{"compound": "B1 rubidium iodide", "method": "BLYP", "V/N [Å³/atom]": 56, "lab value": "volume = 49.47 Å³/atom (diffraction)"}
{"compound": "LuCoC2", "space_group": "Amm2", "method": "rev-vdW-DF2", "V/N [Å³/atom]": 11}
{"compound": "AsSeI", "space_group": "P2_1/c", "method": "OFR2", "V/N [Å³/atom]": 30, "lab value": "volume = 30.09 Å³/atom (diffraction)"}
{"compound": "ZnTa2O6", "space_group": "P42/mnm", "method": "r2SCAN0", "V/N [Å³/atom]": 11, "lab value": "ZnTa2O6 (Pbcn): volume = 11.32 Å³/atom (diffraction)"}
{"compound": "alpha-cadmium(II) sulfate", "method": "r2SCAN+D4", "V/N [Å³/atom]": 12, "lab value": "volume = 12.12 Å³/atom (diffraction)"}
{"compound": "γ-cuprous iodide", "space_group": "F-43m", "method": "MS2", "V/N [Å³/atom]": 27, "lab value": "volume = 27.74 Å³/atom (diffraction)"}
{"compound": "barium copper sulfide fluoride (BaCuSF)", "space_group": "P4/nmm", "method": "optB86b-vdW", "V/N [Å³/atom]": 19}
{"compound": "C15 TaCo2", "space_group": "Fd-3m", "method": "r2SCAN+D3", "V/N [Å³/atom]": 13, "lab value": "volume = 12.59 Å³/atom (diffraction)"}
{"compound": "orthorhombic yttrium trifluoride", "space_group": "Pnma", "method": "RPBE", "V/N [Å³/atom]": 14, "lab value": "volume = 11.96 Å³/atom (diffraction)"}
{"compound": "Heusler Pd2TiSn", "space_group": "Fm-3m", "method": "OFR2", "V/N [Å³/atom]": 16}
{"compound": "413 MAX phase AlTi4N3", "method": "AM05", "V/N [Å³/atom]": 11, "lab value": "volume = 11.33 Å³/atom (diffraction)"}
{"compound": "GdAs", "space_group": "Fm-3m", "method": "r2SCAN", "V/N [Å³/atom]": 26, "lab value": "volume = 25.08 Å³/atom (diffraction)"}
{"compound": "bismuth silicon oxide (Bi12SiO20)", "space_group": "I23", "method": "optB86b-vdW", "V/N [Å³/atom]": 16, "lab value": "volume = 15.63 Å³/atom (diffraction)"}
{"compound": "dinickel silicide (Ni2Si)", "space_group": "Pnma", "method": "PBE0", "V/N [Å³/atom]": 11, "lab value": "volume = 10.87 Å³/atom (diffraction)"}
{"compound": "orthorhombic platinum monosilicide", "space_group": "Pnma", "method": "r2SCAN-L", "V/N [Å³/atom]": 15, "lab value": "volume = 14.79 Å³/atom (diffraction)"}
{"compound": "Na2Ti6O13", "space_group": "C2/m", "method": "r2SCANh", "V/N [Å³/atom]": 12, "lab value": "volume = 12.20 Å³/atom (diffraction)"}
{"compound": "alpha-BiB3O6", "space_group": "C2", "method": "optB86b-vdW", "V/N [Å³/atom]": 11, "lab value": "volume = 11.13 Å³/atom (diffraction)"}
{"compound": "rhombohedral perovskite caesium germanium iodide", "method": "SCAN", "V/N [Å³/atom]": 42, "lab value": "volume = 42.79 Å³/atom (293 K, diffraction)"}
{"compound": "Zr2InC MAX phase", "space_group": "P6_3/mmc", "method": "BEEF-vdW", "V/N [Å³/atom]": 19}
{"compound": "Ba2HgS5", "space_group": "Pnma", "method": "r2SCANh", "V/N [Å³/atom]": 28, "lab value": "volume = 27.67 Å³/atom (293 K, diffraction)"}
{"compound": "BaHgSe2", "space_group": "Pmc2_1", "method": "PBEsol", "V/N [Å³/atom]": 30, "lab value": "volume = 30.76 Å³/atom (153 K, diffraction)"}
{"compound": "spinel zinc manganese oxide", "method": "HSE06", "V/N [Å³/atom]": 11, "lab value": "volume = 10.80 Å³/atom (diffraction)"}
{"compound": "Sc5Ga3", "space_group": "P6_3/mcm", "method": "MS2", "V/N [Å³/atom]": 21}
{"compound": "wurtzite-stannite Cu2CdSiS4", "method": "r2SCAN0", "V/N [Å³/atom]": 19, "lab value": "volume = 19.24 Å³/atom (diffraction)"}